Computed values

Sb2AsS2 (space group No. 12), chromium on the antimony site (Cr_Sb) (3-fold site), 1 out of 12 by MACE-MPA-0+D3(BJ) (machine-learned potential) -> substitution energy 0.71 eV
BaSrAg2Te2F2 (space group No. 99) by TPSSh -> calculated widest gap near the Fermi level 2.091 eV, calculated gap between filled and empty levels 2.091 eV
skippenite (Bi2Se2Te), lutetium on the bismuth site (Lu_Bi), 12.5% Lu doping by HSE06+D3 -> calculated widest gap near the Fermi level 1.522 eV, calculated gap between filled and empty levels 1.522 eV; vs experimental value: undoped Bi2Se2Te (alloy, R-3m): band gap 0.25 eV (ARPES at 10-80 K)
HfTiCu (space group No. 123) by PBEsol -> density of states within about 0.2 eV of the Fermi level 0.571 states/eV per atom, shear modulus (Hill average) 57.91 GPa, Young's modulus (Hill average) 151.6 GPa, elastic constant C11 210.5 GPa, elastic constant C12 79.05 GPa, elastic constant C13 110.6 GPa